Simulation summary

crystal; symmetry; case; theory; remark; result; experimental value
Ti2Ni; I4/mcm; -; HSE06 hybrid DFT; -; atomic volume 15 Å³ per atom; Ti2Ni (Fd-3m): volume 15.11 Å³/atom (diffraction)
intermetallic Mo5Al; Cmmm; -; PET-OMat-S (machine-learned potential); -; atomic volume 16 Å³ per atom; -
HgZnSn2As4 (mercury zinc tin arsenide); I-4; at the lattice parameters of HgZnSn2Sb4; r2SCAN meta-GGA; -; lowest zone-centre optic mode frequency (negative when imaginary) 32.94 1/cm; -
intermetallic Sc2ZrPdPt2; C2/c; (001)-plane biaxial strain: +2%, cell clamped out of plane; HSE06 hybrid DFT; -; "electronic density of states near the Fermi level (within about 0.4 eV) 0.390 states/eV per atom; strain energy 14.35 meV atom⁻¹; average in-plane normal stress (+ tensile, − compressive) 5.836 GPa"; -
MgCd4Se5 (magnesium cadmium selenide); I-4m2; -; MS2; -; atomic volume 28 Å³ per atom; -
CoGa2Se4 (cobalt gallium selenide); I-42m; -; r2SCAN+rVV10; -; atomic volume 23 Å³ per atom; -
HfZr3I8 (hafnium zirconium iodide); R3m; -; SevenNet-0+D3(BJ) (machine-learned potential); -; ΔHf -1.2 eV atom⁻¹; -
intermetallic Nb4VRu; P4/mmm; -; HSE06 hybrid DFT; -; calculated Eg 0.0 eV; -
intermetallic HfMnFe6Al4; C2/m; -; MACE-MPA-0 (machine-learned potential); -; "G_VRH 69.64 GPa; modulus of elasticity (Hill average) 179.4 GPa; highest Γ-point phonon frequency of the simulation cell 341.5 1/cm; Poisson's ratio (Voigt–Reuss–Hill average) 0.288; longitudinal sound velocity vl (polycrystalline) 5.595 km/s; shear sound speed (polycrystalline) 3.052 km/s"; -
BaZnGa2Ge (barium zinc gallium germanide); I-4m2; -; DFT (PBEsol); -; incompressibility 56 GPa; -
CdZn5S4Se2; P3m1; -; DD-RSH-CAM+SOC; -; calculated Eg 2.2 eV; -
β-tungsten monoboride; Cmcm; -2.4% axial strain in the [010] direction; HSE06 hybrid DFT; -; calculated Eg 0.0 eV; unstrained WB (Cmcm): band gap 0 eV (a metal, no gap)
Mg3Ir2RhSi3 (magnesium iridium rhodium silicide); P-62m; -; r2SCAN+SOC; -; ΔHf -0.5 eV atom⁻¹; -
KNaTl2I4 (potassium sodium thallium iodide); P2/m; -1.5% axial strain in the [100] direction; r2SCAN meta-GGA; without LO-TO splitting; ω_max(Γ) 127 1/cm; -
KNa3C4N4; Pm; -; DFT-LDA; doubtful; hole eff. mass (directional harmonic avg.) 8.117 m_0; -
intermetallic BaLu2Ag3; P4/mmm; -; PET-OMat-S (machine-learned potential); -; "G_VRH 20.18 GPa; modulus of elasticity (Hill average) 52.84 GPa; elastic constant C11 68.06 GPa; elastic constant C12 35.41 GPa; elastic constant C13 33.25 GPa; elastic constant C33 76.04 GPa"; -
CsScTe2; P63/mmc; -; HSE06 hybrid DFT; -; calculated Eg 1.6 eV; -
intermetallic HfZr2Pt3Zn3; Amm2; -; DFT-LDA; -; electronic density of states near the Fermi level (within about 0.2 eV) 0.629 states/eV per atom; -
Cd2MnS3; P63mc; +3% biaxial strain in the (11-20) plane, other dimensions held; PBE0; not the ground state; calculated Eg 2.5 eV; -
IrSiTe; P21/c; -; DFT (PBEsol); -; "hole eff. mass (directional harmonic avg.) 0.343 m_0; G_VRH 89.56 GPa; modulus of elasticity (Hill average) 223.8 GPa; Poisson's ratio (Voigt–Reuss–Hill average) 0.249; longitudinal sound velocity vl (polycrystalline) 5.155 km/s"; -
Pb2SnSTe2; P3m1; pressurized to 1.5 GPa; CHGNet 0.3.0 (machine-learned potential); without LO-TO splitting; ω_max(Γ) 147 1/cm; -
Si7C; P-4m2; biaxially strained by +1% in the (001) plane; MS1; -; calculated minimum direct band gap 0.188 eV; -
NbWSSe3; P3m1; -; optPBE-vdW; -; incompressibility 43 GPa; -
chalcopyrite cadmium silicon phosphide; -; +1.5% axial strain in the [100] direction; BLYP; -; atomic volume 23 Å³ per atom; -